{"formula": "monoclinic Cd3Hg3SeTe5", "sg": "Cm", "case": "uniaxial strain ε = +1% along [100]", "xc": "Stillinger-Weber (force field)", "strain-induced change in total energy [meV/atom]": 0.495, "uniaxial stress (tension positive) [GPa]": 0.484}
{"formula": "α-PbO2-type SnO2", "xc": "PET-OMat-S (machine-learned potential)", "incompressibility [GPa]": 167, "experiment": "bulk modulus = 199 GPa (powder, X-ray diffraction in a diamond anvil cell)"}
{"formula": "hexagonal HfC", "sg": "P6_3mc", "case": "relaxed from P63mc polymorph 2", "xc": "DFT (PBE)", "calculated Eg [eV]": 0.65}
{"formula": "Pb3C2Ge", "sg": "P3m1", "xc": "PW91", "density of states within about 0.2 eV of the Fermi energy [states/eV per atom]": 0.218}
{"formula": "orthorhombic NbOS", "sg": "Cmmm", "xc": "SevenNet-0 (machine-learned potential)", "incompressibility [GPa]": 166}
{"formula": "monoclinic Ga4AlAs3Sb2", "sg": "Cm", "case": "biaxially strained by -0.8% in the (001) plane", "xc": "HSE06@PBE", "calculated lowest direct bandgap [eV]": 0.690}
{"formula": "trigonal AlB2N2P", "sg": "P3m1", "xc": "rev-vdW-DF2", "cell volume per atom [Å³ per atom]": 9.2}
{"formula": "epsilon-CoSi", "case": "P = 4 GPa", "xc": "r2SCAN meta-GGA", "lattice parameter a [Å]": 4.360, "mass per unit volume [g/cm^3]": 6.972, "average nearest-neighbor distance [Å]": 2.284, "minimum first-shell distance around Si [Å]": 2.284, "maximum first-shell Si–neighbour separation r_max [Å]": 2.698, "(V − V0)/V0 [%]": -1.546, "experiment": "CoSi (B20 cubic, P213) at ambient pressure: a = 4.445 Å (300 K, powder XRD); CoSi (cubic, P213) at ambient pressure: density = 6.6 g/cm³"}